First-principles data

1. Mg2HgGe (space group Fm-3m): PET-OMAD-S (machine-learned potential) average volume per atom 19.8 Å³/atom
2. Mo2ReS5Te (space group Cm): LDA average volume per atom 18.3 Å³/atom
3. RhCuAl6 (space group Fm-3m): SCAN average volume per atom 14.4 Å³/atom
4. Pd2AgAl (space group P4/mmm): PET-OMat-S (machine-learned potential) average volume per atom 15.5 Å³/atom
5. AgScGa (space group P63/mmc): r2SCAN average volume per atom 18.4 Å³/atom
6. Al5N2P3 (space group Imm2): r2SCAN average volume per atom 15.8 Å³/atom
7. Mg5ScPd3Zn3 (space group Imm2): HSE06 average volume per atom 17.1 Å³/atom
8. NbWS4 (space group P2/m): r²SCAN+rVV10 average volume per atom 18.6 Å³/atom
9. Sc4TiO8 (space group C2/m), (010) biaxial strain, ε = +1.5%: rigid-ion Morse (force field) (remark: doubtful: it relaxed to a cell whose proportions differ from the given one's by over 8%) average volume per atom 13.5 Å³/atom
10. Y2Au2In (space group Cmmm): r²SCAN+SOC average volume per atom 23.5 Å³/atom
11. ordered MgSe0.5Te0.5 (space group R-3m), -0.5% uniaxial strain parallel to [1-100]: PBEsol average volume per atom 22.9 Å³/atom
12. Pd3IrGeSi3 (space group R3): N12 average volume per atom 14.0 Å³/atom
13. RuGe2 (space group I4/mcm): r²SCAN+D3(BJ) average volume per atom 15.3 Å³/atom
14. In5B2NSb6 (space group R3m): PBEsol average volume per atom 27.0 Å³/atom
15. AgZn2InO4 (space group I-42m), -2% uniaxial strain parallel to [110]: r²SCANh average volume per atom 13.6 Å³/atom
16. VPdAl2 (space group P4/mmm): r²SCAN+SOC average volume per atom 14.2 Å³/atom
17. MnAlF5 (space group Immm), (100) biaxial strain, ε = +1.6%: HSE06 average volume per atom 12.6 Å³/atom [measured: unstrained MnAlF5 (Cmcm): volume 12.03 Å³/atom (diffraction)]
18. Ta3TiW4 (space group P4/mmm): LAK average volume per atom 17.2 Å³/atom
19. BaAg2Sn2 (space group Fmmm): r²SCAN+SOC average volume per atom 27.0 Å³/atom [measured: BaAg2Sn2 (I4/mmm): volume 26.26 Å³/atom (diffraction)]
20. Lu2O3 (space group C2/m): PBEsol average volume per atom 12.7 Å³/atom [measured: Lu2O3 (I213): volume 13.94 Å³/atom (diffraction)]
21. SrCaPt3Zn (space group R3m), -1.5% uniaxial strain parallel to [1-100]: HSE06 average volume per atom 19.1 Å³/atom
22. Zr3In2Si (space group P4/mmm): r²SCAN+SOC average volume per atom 20.5 Å³/atom
23. PbHg2Zn2Se5 (space group I-4m2): mBEEF average volume per atom 28.6 Å³/atom
24. fluorite-type PtAl2 (space group Fm-3m): r2SCAN average volume per atom 17.1 Å³/atom [measured: volume 17.20 Å³/atom (diffraction)]